Computed values

When SSeSi (C2/m) (-3% isotropic strain within the (001) plane) is calculated with HSE06+D3, the atomic volume is 26.6 Å^3/atom.

When HfMnCoRh (F-43m) is calculated with PBEsol, the formation energy per atom is -0.35 eV atom⁻¹.

When HgIn4P4Se (R3m) is calculated with PET-OMat-S (machine-learned potential), the wavenumber of the lowest-lying optical phonon at the Brillouin zone centre (negative if imaginary) is 22.01 1/cm.

We ran HSE06 on Ag7Ir (Fm-3m) (-1.5% isotropic strain within the (001) plane) and found that its electronic density of states near the Fermi level (within about 0.2 eV) is 0.304 states/eV per atom, its strain energy is 2.210 meV atom⁻¹ and its mean in-plane stress (negative in compression) is -1.526 GPa.

When AuPd4Sn (C2/m) (uniaxial strain ∥ [001]: -0.75%) is calculated with HSEsol, the calculated VBM–CBM gap is 0.00 eV.

When Ni4Mn3Cu (Fmm2) is calculated with r2SCAN, the calculated VBM–CBM gap is 0.00 eV.

We ran HSE06 on HgMnSe2 (R-3m) and found that its electronic density of states near the Fermi level (within about 0.2 eV) is 0.116 states/eV per atom, its spin polarisation of the electronic states near the Fermi level is 99.75 % and its maximum site-projected spin moment is 3.796 Bohr magnetons.

When Cs2AuBr (P4/mmm) (on the lattice of Cs2AuCl) is calculated with DD-RSH-CAM, the calculated minimum vertical band gap is 3.775 eV.

When CuAl3 (Pm-3n) is calculated with r2SCAN (remark: without LO-TO splitting), the maximum zone-center phonon frequency (no LO-TO splitting) is 536 1/cm.

We ran r2SCAN on PrRuSi (P4/nmm) and found that its formation energy per atom is -0.83 eV atom⁻¹.

We ran OFR2 on ZnMoO4 (P2/c) and found that its atomic volume is 10.9 Å^3/atom. When ZnMoO4 (P-1) is measured, the volume is 14.27 Å³/atom (diffraction).

We ran HSE06 on C4MoTi4W (Pm) (+0.75% isotropic strain within the (001) plane) and found that its calculated VBM–CBM gap is 0.00 eV.

We ran PBEsol on Pd3PtSr2 (R-3m) (+0.8% isotropic strain within the (10-10) plane) and found that its wavenumber of the lowest-lying optical phonon at the Brillouin zone centre (negative if imaginary) is 81.75 1/cm.

When AlAuHf (P63/mmc) is calculated with AM05 (remark: doubtful: it includes the strain energy of another functional's geometry), the formation energy per atom is -0.55 eV atom⁻¹.

When CuIr2Mg8Mn (P422) is calculated with PBEsol (remark: not the ground state), the electronic density of states near the Fermi level (within about 0.4 eV) is 0.525 states/eV per atom, the spin polarisation of the electronic states near the Fermi level is -35.45 %, the shear modulus (VRH average) is 28.29 GPa, the VRH Young's modulus is 74.78 GPa, the maximum zone-centre phonon frequency ω_max of the modelled cell is 303.6 1/cm and the maximum site-projected spin moment is 3.603 Bohr magnetons.

When Ru2Si (Fm-3m) (under 4 GPa) is calculated with LDA, the wavenumber of the lowest-lying optical phonon at the Brillouin zone centre (negative if imaginary) is 202.3 1/cm.